{"formula": "(42-1)-oriented Ni5B2 surface", "sg": "C2/c, No. 15", "case": "non-spin-polarized", "xc": "PBEsol", "surface formation energy [J/m²]": 2.80}
{"formula": "Sr2NiTeO6", "sg": "P-1, No. 2", "lab value": "Sr2NiTeO6 (C2/m): optical gap = 3.97 eV (at room temperature, by diffuse reflectance, on a powder); Sr2NiTeO6 (monoclinic distorted perovskite, C2/m): density = 6.15 g/cm³ (X-ray density, X-ray diffraction)", "xc": "HSE06", "calculated smallest direct band-gap energy Eg,dir [eV]": 3.98, "density ρ [g/cm³]": 6.14, "energy relative to competing phases [meV/atom]": -26}
{"formula": "LiGd2S3", "sg": "C2/c, No. 15", "xc": "r²SCAN+rVV10", "density ρ [g/cm³]": 5.53, "energy relative to competing phases [meV/atom]": 15, "E_coh [eV atom⁻¹]": 5.40, "density of states at the Fermi energy [per eV per atom]": 0.28}
{"formula": "Ni2GaGe3", "sg": "P-4m2", "xc": "r2SCAN", "average volume per atom [A^3/atom]": 15.0}
{"formula": "ZnMnTe2", "sg": "R3m, No. 160", "case": "neutral Te vacancy, Te-rich conditions", "xc": "r²SCAN+rVV10", "defect formation energy [eV]": 3.46}
{"formula": "K2NiF4-type Ca2SiO4", "sg": "I4/mmm", "case": "interstitial As", "xc": "r²SCAN, against HSE06's band edges", "depth of the donor charge transition level from the CBM [eV]": 3.51, "defect acceptor level above the valence band edge [eV]": 2.92, "deepest defect transition level, from the nearer of the VBM and CBM [eV]": 2.92}
{"formula": "(110)-oriented V4W3 surface", "sg": "I4/mmm, No. 139", "xc": "the study of adsorption in HSE06+D4 (starting from r²SCAN's structures)", "energy change on oxygen adsorption using the HSE06 hybrid functional with Grimme's D4 dispersion [eV]": -2.612}
{"formula": "Ti3Sn", "sg": "Cmcm", "case": "(001) surface", "xc": "r2SCAN", "surface formation energy [J/m²]": 1.63}
{"formula": "Ta2O5", "sg": "Pmmn, No. 59", "lab value": "Ta2O5 (phase not stated): formation enthalpy = -486 kcal/mol (298 K)", "xc": "r2SCAN", "E_form [eV atom⁻¹]": -3.08}
{"formula": "(112)-oriented Fe4GaAl3 surface", "sg": "I4/mmm, No. 139", "xc": "r2SCAN", "surface formation energy [J/m²]": 1.86}
{"formula": "Ba3RhZn3", "sg": "Cmcm, No. 63", "xc": "r2SCAN", "average volume per atom [A^3/atom]": 32.6}
{"formula": "LuTaO4", "sg": "P2/c, No. 13", "xc": "HSE06", "magnetic moment per atom [μB/atom]": 0.00}
{"formula": "La2SnSb", "sg": "R-3m", "xc": "r²SCAN+rVV10", "E_form [eV atom⁻¹]": -1.09}
{"formula": "AgPtO2", "sg": "P2/m, No. 10", "xc": "r²SCANh", "E_form [eV atom⁻¹]": -0.46}
{"formula": "Fe5Co", "sg": "Cmmm", "xc": "r2SCAN", "average volume per atom [A^3/atom]": 11.6}
{"formula": "(10-2)-oriented Zn3O(SO4)2 surface", "sg": "P21/m, No. 11", "xc": "r²SCAN+rVV10", "ionization potential [eV]": 7.66}
{"formula": "YIn(BO3)2", "sg": "R-3", "xc": "r²SCAN, with faces that a learned potential relaxed and DFT didn't", "nanoparticle formation energy ΔEf at a size of 5 nm, using slab models relaxed only with a machine-learned interatomic potential [eV atom⁻¹]": -2.714}
{"formula": "In4S3", "sg": "Pnnm, No. 58", "xc": "HSE06", "calculated smallest direct band-gap energy Eg,dir [eV]": 1.05, "calculated band gap with SOC [eV]": 1.03}
{"formula": "TaSn", "sg": "P213, No. 198", "xc": "r2SCAN", "density ρ [g/cm³]": 12.51, "energy relative to competing phases [meV/atom]": 109, "E_coh [eV atom⁻¹]": 5.56, "density of states at the Fermi energy [per eV per atom]": 0.34}
{"formula": "Sb4TeS2", "sg": "R-3m", "case": "(10-11) surface", "xc": "optB88-vdW", "surface formation energy [J/m²]": 0.47}
{"formula": "(110)-oriented Ti2Be2Ga surface", "sg": "P4/mbm, No. 127", "case": "slab: large", "xc": "the study of adsorption in BEEF-vdW (on RPBE's structures)", "BEEF-vdW ensemble spread of the H* binding energy [eV]": 0.10}
{"formula": "La3BiO6", "sg": "R-3, No. 148", "xc": "derived from HSE06, and from the study of self-trapping (r²SCAN, with the carrier's self-interaction removed), with any spin-orbit correction", "calculated conduction band minimum relative to the small hole polaron level, with any spin-orbit correction to Eg [eV]": 1.56}
{"formula": "Cu2VO5", "sg": "P21/c, No. 14", "xc": "r²SCAN+U+rVV10", "density ρ [g/cm³]": 4.29, "energy relative to competing phases [meV/atom]": 104}
{"formula": "Tb2Er3Si4", "sg": "P21/c, No. 14", "xc": "r2SCAN", "average volume per atom [A^3/atom]": 22.7}
{"formula": "Ag16Cd7VSi8O32", "sg": "P1, No. 1", "xc": "r2SCAN", "E_form [eV atom⁻¹]": -1.51}
{"formula": "Cu", "lab value": "bulk modulus = 140 GPa (cold-drawn)", "xc": "r2SCAN", "bulk modulus K [GPa]": 163}
{"formula": "Ca4AuZr3V8O32", "sg": "Cm, No. 8", "xc": "HSE06", "calculated energy band gap [eV]": 1.34}
{"formula": "Nb2P4O15", "sg": "P21, No. 4", "xc": "an optimally tuned hybrid (PBE-based)", "optimally tuned short-range exact-exchange fraction [%]": 27.1, "quadratic spread of the Wannier function used to tune the functional [Å²]": 1.11}
{"formula": "Ni2CrTe3", "sg": "P63/mmc", "xc": "r²SCAN+rVV10", "highest magnetic moment on any atom [Bohr magnetons]": 3.48, "net magnetization [T]": 0.00, "abs(P(EF)) [%]": 0.00, "FM stabilisation energy against the most favourable competing order [meV per magnetic atom]": -34}
{"formula": "HfZrO", "sg": "P3m1", "case": "(0001) surface", "xc": "r2SCAN", "surface formation energy [J/m²]": 1.26}
{"formula": "Cs2PdBi2", "sg": "Cmcm, No. 63", "xc": "HSE06", "calculated energy band gap [eV]": 1.02}
{"formula": "HfZr5N3", "sg": "C2/m", "xc": "r2SCAN", "bulk modulus K [GPa]": 173}